DFT results

According to r2SCAN, VW4Mo (space group C2/m) has an electronic density of states N(EF) with SO coupling of 0.40 per eV per atom.

At the r2SCAN level, filled skutterudite YbFe4P12 shows a g(EF) of 0.32 per eV per atom.

At the HSE06 level, Pb2CdSnCl8 (space group P2/m, monoclinic) shows a calculated E_gap of 3.47 eV.

According to r2SCAN, Na2CmF6 (space group P-3, trigonal) has a total magnetic moment of 6 μB per formula unit and a net magnetization of 0.63 T.

At the r2SCAN level, IrAgZn4 (space group C2/m, monoclinic) shows a PDOS(EF) of iridium 5d orbitals per eV per atom of Ir of 0.43, a PDOS(EF) of silver 4d orbitals per eV per atom of Ag of 0.032 and a PDOS(EF) of zinc 3d orbitals per eV per atom of Zn of 0.009.

According to r2SCAN, Sc4RhGa2Al (space group R-3m, rhombohedral) has a shortest Sc–Rh bond length of 2.76 Å, a shortest Sc–Ga bond length of 2.83 Å and a shortest Sc–Al bond length of 2.92 Å.

At the r2SCAN level, La2Pd4InGe3 (space group P-4m2, tetragonal) shows an In 5s electron count per atom (filled states) of 1.1, an occupied In 5s band centre relative to EF of -5.81 eV, an In 5p electron count per atom (filled states) of 2.0, an occupied In 5p band centre relative to EF of -3.06 eV, a Ge 4s electron count per atom (filled states) of 1.4 and an occupied Ge 4s band centre relative to EF of -8.83 eV.

According to HSE06, Y2MnGe4O12 (space group Cmme, orthorhombic) has a calculated minimum direct band gap of 3.40 eV.

According to r2SCAN+rVV10, C34H28CoN4O10 (space group P-1, triclinic) has a V/N of 9.3 A^3/atom.

At the r2SCAN level, La3Co7C2 (space group R-3m) shows an electric field gradient Vzz at C of 0.17 ×10²¹ V/m² and a carbon electric field gradient (EFG) asymmetry parameter of 0.00.

According to r2SCAN, MoNi14Pt (space group Amm2, orthorhombic) has a total spin moment (SOC included) of 8.81 μB per formula unit.

At the r2SCAN+U+rVV10 level, Li4VI6F (space group Cm, monoclinic) shows a formation energy relative to the convex hull of 69 meV atom⁻¹, a ρ_calc of 4.08 g/cm^3 and an energy of formation including the spin-orbit interaction of -1.327 eV/atom.

At the r2SCAN+rVV10 level, K3Na3CaI8 (space group R-3m, rhombohedral) shows a calculated minimum direct band gap of 4.53 eV and a calculated band gap including spin-orbit coupling of 4.21 eV.

At the r2SCAN level, MoB (space group I41/amd) shows a bulk modulus of 326 GPa. Experimentally, MoB (I41/amd) has a bulk modulus of 311 GPa (powder, angle-dispersive X-ray diffraction in a diamond anvil cell).

At the r2SCAN level, MnFe14Co (space group Cmmm) shows a g(EF) of 0.60 per eV per atom.

At the r2SCAN+rVV10 level, Cs2RbBi2Cl9 (space group P321, trigonal) shows a Bi 6p electron count per atom (filled states) of 1.9, a Cl 3p electron count per atom (filled states) of 5.5 and a barycentre of the filled part of the Cl 3p band referenced to the valence band edge Ev of -1.92 eV.